[GGA-PBEsol] SnRh3Sr2 (space group R-3m): lowest zone-center optical phonon frequency (negative if imaginary) = 46.95 cm-1, basal-plane ρe-ph at 300 K = 40.88 μΩ cm, phonon-limited electrical resistivity ρc at 300 K = 24.73 μΩ cm, λep = 0.441, electronic mean free path ℓ at 300 K = 5.731 nm
[PET-MAD-S 1.6 (machine-learned potential)] GaNaPH (space group P3m1): bulk modulus B0 = 41 GPa
[r2SCAN+SOC] Sn3Rh4Nb4Sb (space group P-43m): density of states N(E) averaged over approximately EF ± 0.4 eV = 0.864 states/eV per atom
[rVV10] Sn2S3Te (space group P-3m1), +0.5% biaxial strain in the (0001) plane: energy relative to the unstrained structure = 0.410 meV atom⁻¹, half-trace of the in-plane stress tensor (compression negative) = 0.495 GPa
[LDA] CdAg2GeS2Te2 (space group C2): cell volume per atom = 25.3 Å^3/atom
[PET-MAD-S 1.6 (machine-learned potential)] AlGaBSb3 (space group Imm2): θD from the mean sound velocity = 306.3 K
[GGA-PBEsol] MnScRbCl6 (space group P312): cell volume per atom = 29.3 Å^3/atom
[LDA] BiAl2PTe4 (space group P2/m): lowest zone-center optical phonon frequency (negative if imaginary) = -112.3 cm-1
[HSE] CuAgLa2 (space group Fm-3m): density of states N(E) averaged over approximately EF ± 0.2 eV = 0.709 states/eV per atom, mean magnitude of the group velocity on the Fermi surface = 3.729 10⁵ m/s, GH = 19.55 GPa, Young's modulus (Voigt–Reuss–Hill average) = 51.99 GPa, elastic constant C11 = 73.38 GPa, elastic constant C12 = 39.55 GPa
[GGA-PBEsol] AlSc3N4 (space group Cmmm): calculated energy gap = 0.17 eV
[rVV10] BeAt2 (space group C2/c): cell volume per atom = 36.5 Å^3/atom
[HSE] CdZn2MgSTe3 (space group Pm): highest Gamma-point phonon wavenumber of the calculated cell = 327.7 cm-1, formation energy referenced to the Pm phases of MgZn3STe3 and MgCd3STe3 = -15.87 meV atom⁻¹
[r²SCAN] ZnCdMg2O4 (space group I-42m): me* = 0.27 mₑ
[r²SCAN] B2 ZnY (space group Pm-3m), external pressure of 1 GPa: density of states N(E) averaged over approximately EF ± 0.2 eV = 0.921 states/eV per atom, mean magnitude of the group velocity on the Fermi surface = 3.719 10⁵ m/s
[WC] CuAgTi (space group I4mm), constrained to the ZrAgCu lattice: total magnetic moment per atom = 0.17 Bohr magnetons per atom
[GGA-PBEsol] HfZnO3 (space group R3c): me* = 0.39 mₑ
[OFR2] GaAgSSe (space group I212121): calculated direct gap Eg,dir = 0.891 eV [experiment: GaAgSSe (alloy, I-42d): band gap 2.33 eV (nanostructure, UV-vis absorption edge extrapolation)]
[r2SCAN+rVV10] Al5CoLa (space group P4/mmm), external pressure of 4.5 GPa: density of states N(E) averaged over approximately EF ± 0.2 eV = 0.248 states/eV per atom
[LDA] CdCaBaP2 (space group Cmc21): me* = 0.35 mₑ
[PBEsol+SOC] VLaNaO4 (space group P4/nmm), uniaxially strained by -2.25% along [001] (remark: not the ground state): total magnetic moment per atom = 0.11 Bohr magnetons per atom
[HSE03] AlHf2Si2 (space group Immm): bulk modulus B0 = 145 GPa
[Stillinger-Weber (force field)] cubic CdTe, strained +3% in shear between [001] and [110]: energy relative to the unstrained structure = 1.714 meV atom⁻¹, shearing stress = 0.531 GPa
[r²SCAN] Mg2Sr2SiGe (space group P4mm), uniaxially strained by -2.25% along [110]: cell volume per atom = 25.7 Å^3/atom
[MACE-MPA-0 (machine-learned potential)] TiIrCuAl (space group F-43m): cell volume per atom = 14.2 Å^3/atom
[LDA] YHSeS (space group Pm): cell volume per atom = 20.8 Å^3/atom
[GGA-PBEsol] SnSrCs2Cl6 (space group Fm-3m): me* = 0.54 mₑ
[MACE-MPA-0 (machine-learned potential)] InYSc6O12 (space group R-3): GH = 70.06 GPa, Young's modulus (Voigt–Reuss–Hill average) = 183.5 GPa, elastic constant C11 = 259.4 GPa, elastic constant C12 = 102.0 GPa, elastic constant C13 = 122.9 GPa, elastic constant C33 = 229.8 GPa
[rSCAN] GaAlIn2Se4 (space group Cm) (remark: doubtful: it includes the strain energy of another functional's geometry): formation energy from the elements = -0.69 eV atom⁻¹
[MACE-MPA-0+D3(BJ) (machine-learned potential)] Zn4SrBaO6 (space group C2/m): formation energy from the elements = -2.00 eV atom⁻¹
[GGA-PBEsol] AlScYN3 (space group P3m1), uniaxially strained by +0.8% along [1-100]: energy relative to the unstrained structure = 0.587 meV atom⁻¹, applied uniaxial stress (σ > 0 for tension) = 2.212 GPa
[HSE] Cd2BeSSe2 (space group P3m1) (remark: doubtful: it includes the strain energy of another functional's geometry): formation energy from the elements = -0.45 eV atom⁻¹
[HSE] NbAlBa2O6 (space group P4/mmm): calculated direct gap Eg,dir = 2.171 eV